Calculated properties

In experiments on Mg0.5Zn0.5O (alloy, P63mc), the band gap is 4.5 eV (film). ordered Mg0.5Zn0.5O (P3m1) (+2% equibiaxial strain in (0001), other strain components zero) was studied in DFT-PBEsol, where its computed direct band gap equals 1.644 eV.